r²SCAN predicts that Bi4Ti3O12 in I4/mmm has a formation energy per atom of -2.2 eV/atom.
r2SCAN+rVV10 predicts that Cr2 Li4 O7 Ru1 in #1 has a maximum magnetic moment on an individual atom of 2.32 μ_B and a magnetization of 0.39 T.
r²SCAN predicts that NdPtSb in P63mc has a formation energy per atom of -1.3 eV/atom.
r²SCAN predicts that F6 Pd1 Rb1 in #148 has a formation energy per atom of -1.8 eV/atom.
HSE predicts that Eu1 F3 Li1 in #176 has a maximum magnetic moment on an individual atom of 6.80 μ_B, a magnetization of 1.39 T and an energetic preference for ferromagnetism over the lowest-lying alternative ordering of 0.0 meV per magnetic atom.
r²SCAN gives Li1 Rb2 Sb2 Sc1 in #49 a formation energy per atom of -0.9 eV/atom.
r²SCAN predicts that B2 Cr1 Re3 in #63 has a volume of 11 Å³ per atom.
r²SCAN predicts that Fe1 Sc1 Si1 in #62 has a bulk modulus of 113 GPa.
r²SCAN predicts that Mn24 Na5 O48 in #83 (element: Na) has a binding energy averaged over all Na atoms in the crystal of 2.90 eV/atom, an average voltage for complete sodium deintercalation of 2.90 V, a volume change upon sodium uptake relative to the sodium-free structure of 1.1 %, a ΔE vs. competing phases (all Na extracted) of 15 meV per atom and a maximum lattice strain upon complete sodium deintercalation of 0.7 %.
r²SCAN gives H6 Ir1 Y1 in #166 a shear modulus G of 49 GPa and a Young's modulus E of 123 GPa.
G0W0@r2SCAN gives wolframite InTaO₄ in #13 (start: r²SCAN) a minimum direct gap from r²SCAN-based G₀W₀ of 5.86 eV and an Eg,dir − Eg (G0W0 on r2SCAN) of 0.20 eV.
r2SCAN+D4 gives H3 Ir2 Li1 O6 in #8 a magnetic moment of 0.2 μB/atom.
r2SCAN+U gives K4 O11 Ta2 Ti2 in #8 a density of 4.78 g/cm^3 and a formation energy with respect to competing phases of 50 meV per atom.
PBEsol+DMFT at 600 K with a fixed double counting, paramagnetic gives S1 Te1 V1 in #12 (double counting: fixed, kelvin: 600) a DMFT gap in the paramagnetic phase of 0.0 eV, a DMFT mass renormalization of 2.1, a linear specific-heat coefficient γ (DMFT, per f.u.) of 14.0 mJ/(mol K²), a max. long-lived local moment mz (DMFT, PM phase) of 0.9 μ_B and a largest DMFT instantaneous on-site magnetic moment (z component) of 2.02 μ_B.
r²SCAN gives Ba2HfSe4 in I4/mmm a formation energy per atom of -2.0 eV/atom.
r2SCAN+rVV10 predicts that RbHgInF6 in Pmmm has a bulk modulus of 33 GPa.
r2SCAN+rVV10 gives Hg1 O2 Tl2 in #20 a bulk modulus of 29 GPa.
HSE gives Ag2 Au1 S2 Tl1 in #162 a formation energy per atom of -0.2 eV/atom.
As measured, Na1 O8 Ta3 (Ibam) has a volume of 11.05 Å³/atom (diffraction). r²SCAN gives Na1 O8 Ta3 in #82 a volume of 11 Å³ per atom.
GGA-PBE gives ThCr2Si2-type LaCo₂P₂ in #139 a density of 6.61 g/cm^3, a formation energy with respect to competing phases of -26 meV per atom, a cohesive energy of 5.26 eV/atom and a DOS at EF of 0.68 per eV per atom.
r2SCAN+rVV10 gives H6 Li1 Mn2 Re1 in #225 a magnetic moment of 0.0 μB/atom.
GGA-PBE predicts that Al3 C2 N3 in #160 has a formation energy per atom of -0.2 eV/atom.
HSE gives Lu2 Mg1 O6 Zr1 in #36 a magnetic moment of 0.0 μB/atom.
r²SCAN predicts that Pt5 Sb1 Th1 in #166 has a formation energy per atom of -0.8 eV/atom.
HSE predicts that Br9 Tl3 Zr2 in #176 has a calculated smallest direct band-gap energy Eg,dir of 1.53 eV and a calculated electronic band gap Eg with SOC included of 1.44 eV.
r²SCAN gives Be1 Pd1 Sc1 in #194 (no spin) a volume of 16 Å³ per atom.
r²SCAN gives B4 Ca1 Co2 Fe2 in #81 (no spin) a volume of 10 Å³ per atom.
r²SCAN gives Ca2 Pb1 Sn1 Te4 in #123 a shear modulus G of 25 GPa and a Young's modulus E of 63 GPa.
r2SCAN+U+V predicts that CsVCl3 in P63/mmc (element: V) has an average Hubbard interaction ⟨U⟩ by the linear-response (LR) method at the r2SCAN level of 4.68 eV and a mean linear-response V (metal–ligand, r2SCAN) of 0.14 eV.
r²SCAN predicts that F4 Li2 Mg1 in #139 has a volume of 10 Å³ per atom.
r²SCAN gives InSb in Cmcm a magnetic moment of 0.0 μB/atom.
Measurements on Cr1 O3 (Ama2) find a cohesive energy of 1733.6 kJ/mol, or 4.4919 eV per atom (298.15 K, atomisation enthalpy at 298 K). Measurements on Cr1 O3 (orthorhombic, Ama2) find a density of 2.81 g/cm³. r2SCAN+rVV10 gives Cr1 O3 in #146 a density of 2.76 g/cm^3, a formation energy with respect to competing phases of 179 meV per atom and a cohesive energy of 4.59 eV/atom.